Computed values

Pb2HfNbO6 (space group P4/mmm) (-0.75% biaxial strain in the (001) plane) was studied in optB88-vdW, where its cell volume per atom equals 13.8 Å^3/atom.
CdHg2Se3 (space group Imm2) was studied in MACE-MPA-0 (machine-learned potential), where its cell volume per atom equals 30.8 Å^3/atom.
Within LAK, SnGe (space group Pmma) (+0.8% uniaxial strain along [100]) is found to have a cell volume per atom of 31.0 Å^3/atom.
AlB7As8 (space group Fmm2) was studied in PBE+D3(BJ), where its cell volume per atom equals 18.4 Å^3/atom.
Hf2ZrTiN4 (space group Cm) (ε_biax = -3% in the (001) plane) was studied in DFT (LDA), where its cell volume per atom equals 10.4 Å^3/atom.
RbI (space group P63/mmc) (optimized at 1 GPa from an initial P63/mmc cell) was studied in DFT (PBE), where its cell volume per atom equals 48.2 Å^3/atom. In the lab, RbI (Fm-3m) at ambient pressure shows a volume of 49.47 Å³/atom (diffraction).
rock-salt HfN was studied in DFT (PBE), where its cell volume per atom equals 11.6 Å^3/atom. Measurements on it find a volume of 11.53 Å³/atom (diffraction).
YScSi2O7 (space group C2) was studied in SevenNet-0 (machine-learned potential), where its cell volume per atom equals 12.5 Å^3/atom.
Within PBE+D3(BJ), Mg2PI (space group R3m) is found to have a cell volume per atom of 29.0 Å^3/atom.
Within WC, Zn5S3SeTe (space group Imm2) (-1% biaxial strain in the (001) plane) is found to have a cell volume per atom of 21.1 Å^3/atom.
Within PET-OMat-S+D3(BJ) (machine-learned potential), SnS2 (space group Fd-3m) (-1.6% uniaxial strain along [111]) is found to have a cell volume per atom of 22.8 Å^3/atom.
AuNi3In2 (space group P-6m2) was studied in DFT (PBEsol), where its cell volume per atom equals 15.1 Å^3/atom.
BaCaTi2O6 (space group Fm-3m) was studied in PET-OMat-S (machine-learned potential), where its cell volume per atom equals 12.5 Å^3/atom.
Mo was studied in MS2, where its cell volume per atom equals 15.5 Å^3/atom. Measurements on it find a volume of 15.57 Å³/atom (diffraction).
K2Mn4O7 (space group P-31m) was studied in PBE+U, where its cell volume per atom equals 13.1 Å^3/atom.
Within PBE+D3(BJ), Sb2BP2As (space group Cm) is found to have a cell volume per atom of 21.8 Å^3/atom.